h-BN; rVV10; calculated VBM–CBM gap 3.55 eV [measured: band gap = 6.4 eV (hexagonal, approximate)]
monoclinic Li2ZnO2 in P21/c, #14; HSE; calculated VBM–CBM gap 3.89 eV
monoclinic HfWTi2O8 in Pm, #6, -0.5% biaxial strain in the (001) plane; GGA-PBEsol; calculated VBM–CBM gap 0.00 eV
monoclinic Sc5AlN6 in C2/m, #12; PBE0+D3(BJ)-ATM; calculated VBM–CBM gap 1.85 eV
ScSr2TaO6 in Pmm2, +1.5% uniaxial strain along [100], other dimensions held; SCAN; calculated VBM–CBM gap 1.75 eV
orthorhombic CdMnZnSe3 in Imm2, #44; r²SCAN (remark: not the ground state); calculated VBM–CBM gap 0.87 eV
tetragonal Pb2TiSnO6 in P4mm, #99; GGA-PBEsol; calculated VBM–CBM gap 1.66 eV
rhombohedral BaTiO3 in R3m, #160; GGA-PBE; calculated VBM–CBM gap 2.29 eV [measured: BaTiO3 (perovskite): band gap = 3.4 eV (thermal gap (electron-hole ionisation enthalpy), extrapolated to 0 K)]
trigonal BaSr2O3 in P-3m1, #164, -2% uniaxial strain along [0001]; RPBE; calculated VBM–CBM gap 2.85 eV
rhombohedral ScInAl2O6 in R3, #146; HSEsol; calculated VBM–CBM gap 5.10 eV
cubic perovskite SrTiO3; HSE; calculated VBM–CBM gap 3.16 eV [measured: band gap = 3.2 eV (298 K)]
trigonal LaScO3 in P3m1, #156; GW (G0W0 from PBE); calculated VBM–CBM gap 5.37 eV [measured: LaScO3 (Pnma): band gap = 6.0 eV (onset of optical conductivity)]